mBEEF gives InBiS2 (space group C2/c, no. 15) a theoretical E_gap of 0.00 eV.
GW (G0W0 from HSE06) predicts that InSc2Al4N7 (space group R3m, no. 160) ((0001) plane strained biaxially by +1%) has a theoretical E_gap of 3.04 eV.
PBE0 gives Ga4BPAs4 (space group Imm2, no. 44) ((100) plane strained biaxially by +1%) a theoretical E_gap of 1.66 eV.
r2SCAN meta-GGA predicts that PdNi (space group Cmcm, no. 63) ((001)-layered antiferromagnetic order) has a theoretical E_gap of 0.00 eV.
r2SCANh gives xenon (space group P63/mmc, no. 194) a theoretical E_gap of 7.54 eV. As measured, Xe (solid) has a band gap of 9.3 eV (direct).
HSE06 hybrid DFT predicts that Mo5RuGe2 (space group P-4m2, no. 115) has a theoretical E_gap of 0.00 eV.
HSE06 hybrid DFT predicts that Ta15Co (space group Cmmm, no. 65) has a theoretical E_gap of 0.00 eV.
r2SCAN+D3(BJ) predicts that Cr2S3Se (space group P3m1, no. 156) ((0001) plane strained biaxially by +0.5%) has a theoretical E_gap of 0.16 eV.
DFT (PBEsol) predicts that CrPt4 (space group P-1) has a theoretical E_gap of 0.00 eV.
OFR2 gives TiPt2SSe5 (space group Cm, no. 8) a theoretical E_gap of 0.44 eV.
HSE06 hybrid DFT predicts that tritantalum pentanitride (space group Cmcm, no. 63) has a theoretical E_gap of 2.22 eV.
HSE06+D3 predicts that delta-GaSe (space group P63mc) has a theoretical E_gap of 1.93 eV. In the lab, GaSe (P63mc) shows a band gap of 3.5 eV (film, 1 layer, 77 K, scanning tunnelling spectroscopy).